lanthanum copper zinc arsenide LaCuZnAs₂ [Cm]
functional: r2SCAN+rVV10
calculated band gap: 0.12 eV

KO3 [I4/mcm], compare: mixture
functional: RPBE
volume in RPBE: 19.73 Å³ per atom
formation energy in RPBE: -0.551 eV per atom
largest moment on an atom in RPBE: 0.28 μB
measured: volume = 16.35 Å³/atom (diffraction), formation enthalpy = -260.2 kJ/mol (298 K)

ZrNF [R3̄m]
functional: rev-vdW-DF2
density: 5.15 g/cm³
energy above competing phases: 114 meV/atom

Cs2Rb2OCl2 [I4/mmm]
functional: r2SCAN meta-GGA
energy of formation: -1.75 eV per atom

Sc2As [I4/mmm]
functional: DFT (PBE)
volume: 20.0 Å³ per atom

strontium hafnium oxide SrHfO₃ [R3̄], start: r²SCAN
functional: G0W0 from r2SCAN
least direct gap by G0W0 from r2SCAN: 6.74 eV
excess of the least direct gap over the band gap by G0W0 from r2SCAN: 0.05 eV
measured: SrHfO3 (Pnma): band gap = 6.1 eV (film, spectroscopic ellipsometry)

Be₅GeO₄N₂ [P4̄m2]
functional: r2SCAN meta-GGA
volume: 7.7 Å³ per atom

Ba₃GeO₅ [I4/mcm]
functional: DFT (PBE)
net moment: 0.00 μB per atom

LaBN2 [Cmce]
functional: DFT (PBE)
energy of formation: -1.07 eV per atom

Li9Fe5O14 [P1]
functional: r2SCAN+U
volume: 10.7 Å³ per atom

lead zirconium oxide PbZrO₃ [R3c], compare: mixture
functional: PBE against the same mixture
energy in PBE above the mixture of its competing phases: 20 meV per atom

potassium zinc bromide K₂ZnBr₄ [P2₁]
functional: r2SCAN+rVV10
bulk modulus: 14 GPa

SrCo3O6 [C2/m]
functional: r2SCAN+U
largest atomic moment: 1.04 μB
magnetisation: 0.00 T
lead of parallel spins over the best other order: -4 meV per magnetic atom

Li3EuAg2 [P6/mmm]
functional: r2SCAN meta-GGA
energy of formation: -0.17 eV per atom

ordered In₀.₇₅Al₀.₂₅N [I4̄2m]
functional: r2SCAN meta-GGA
density: 6.29 g/cm³
energy above competing phases: 36 meV/atom
cohesive energy: 4.19 eV/atom

USbS [I4/mmm]
functional: r2SCAN+rVV10
remark: the magnetic order is undecided
largest atomic moment: 2.52 μB
magnetisation: 0.45 T
size of the spin polarisation at Fermi level: 68 %
lead of parallel spins over the best other order: 1 meV per magnetic atom